Compound & Symmetry & Case & Theory & Remark & Result & measured \\
\hline
Sc$_2$SiGeS$_6$ & R3 & - & r2SCAN+rVV10 & - & calculated band gap 1.4 eV & - \\
PtAgMo & I4mm & - & OFR2 & - & calculated band gap 0.0 eV & - \\
Y2ZnSi & Amm2 & - & PET-MAD-S 1.6 (machine-learned potential) & - & volume 23 Å³/atom & - \\
Pb2Ti3O8 & C2/m & +1% biaxial strain in the (010) plane & r2SCAN & - & longest distance from Pb to its first shell of neighbours 2.349 Å; strain normal to the (010) plane -0.546 % & - \\
Rh$_2$LaSi$_2$C & I4/mmm & in the unit cell of LaRh$_2$Si$_2$N & r2SCAN+SOC & - & density of states within about 0.2 eV of the Fermi level 0.402 states/eV per atom & - \\
InNb$_2$C & R3m & - & AM05 & - & volume 15 Å³/atom & - \\
WRuCo2 & P4/mmm & - & r2SCAN & - & elastic constant C13 206.2 GPa; elastic constant C33 485.0 GPa; elastic constant C44 222.8 GPa; Poisson's ratio (Hill average) 0.262; longitudinal speed of sound in a polycrystal 6.339 km/s; transverse speed of sound in a polycrystal 3.600 km/s & - \\
InSrF$_6$ & Fm$\bar{3}$m & - & r2SCAN & - & lowest optical phonon at the zone centre (negative if imaginary) 22.07 cm⁻¹ & - \\
stannite Cu2HgSiTe4 & I-42m & - & LDA & - & formation energy -0.1 eV/atom & - \\
α-Bi$_2$Te$_3$ & - & +1.5% uniaxial strain parallel to [11$\bar{2}$0] & GFN1-xTB (tight binding) & without LO-TO splitting & highest zone-center phonon frequency 174 cm-1 & unstrained Bi2Te3 (tetradymite, R-3m): highest zone-centre phonon = 134 cm⁻¹ (Raman spectroscopy) \\
InAl$_4$As$_4$Bi & R3m & - & r2SCAN & - & volume 26 Å³/atom & - \\
Rh$_4$TiHf$_3$As$_4$ & P$\bar{4}$3m & - & r2SCAN & - & volume 18 Å³/atom & - \\